Crystal; Space group; System; Theory; Remark; net magnetic moment μ [μB per atom]; experiment
NiFe; -; thin film exposing the (101) face, ~10 Å thick ({111} of the parent cubic lattice), outermost Fe replaced by Mn; r²SCAN; -; 2.0; -
Fe3Sn; P6_3/mmc; (0001) surface plane, slab thickness = 8.5 Å; GGA-PBEsol; -; 1.7; -
MnFe2Ni3; P2/m; (001) surface, 18.2 Å film; GGA-PBE; -; 1.6; -
cobalt monoaluminide; -; thin film exposing the (100) face, thickness ≈ 8 Å, indices referred to the ordered cell, Ge substituted for the outermost Al; WC; -; 0.3; -
Fe2CoNi; P4/mmm; -; PW91; -; 1.9; -
awaruite (Ni3Fe); -; (111) surface plane, slab thickness = 6.0 Å; DFT-LDA; -; 1.2; -
Fe3Co2; I4/mmm; (001) surface, 14.1 Å film; GGA-PBEsol; -; 2.3; -
diiron arsenide; P4/nmm; (001) surface plane, slab thickness = 17.3 Å; revPBE; -; 1.1; -
BaSrSbVO6; Pm; -; GGA-PBE; -; 0.1; -
rhombohedral BFO; -; -; GGA-PBEsol; not the ground state; 0.8; BiFeO3 (perovskite): saturation moment per atom 0.01 μB (in a saturating field, 5 K, weak ferromagnetism of canted antiferromagnet, epitaxial film, SQUID magnetometry)
PdNi3; Pmmm; -; DFT-LDA; -; 0.6; Ni0.75Pd0.25 (alloy, Fm-3m): saturation moment per atom 0.59 μB
L21 MnNi2Sb; -; (110) surface plane, slab thickness = 6.3 Å; r²SCAN; -; 1.2; -
EuSrAsI; R3m; (11-20) surface plane, slab thickness = 8.9 Å; GGA-PBEsol; -; 1.8; -
cubic strontium nickel tungstate; -; -; SCAN; -; 0.2; -
lithium cobalt(II) phosphate; I-4; (100) surface plane, slab thickness = 7.1 Å; GGA-PBEsol; -; 0.4; -
Fe2PtNi; Pmmm; (110) surface plane, slab thickness = 8.5 Å; GGA-PBEsol; -; 1.7; -